Calculated properties

Q: What does r2SCAN give for Al2O3 (Cmc21) (remark: without LO-TO splitting)?
A: The maximum zone-center phonon frequency (no LO-TO splitting) is 1064 cm⁻¹.
In experiments on Al2O3 (corundum, R-3c), the highest zone-centre phonon is 751 cm⁻¹ (ceramic, Raman backscattering).

Task: estimate the SevenNet-0 (machine-learned potential) result for Sr2Nb2O7 (strontium pyroniobate) (Cmc2_1) (remark: without LO-TO splitting).
Answer: maximum zone-center phonon frequency (no LO-TO splitting) 840 cm⁻¹
In the lab, it shows a highest zone-centre phonon of 864.9 cm⁻¹ (300 K, Raman scattering).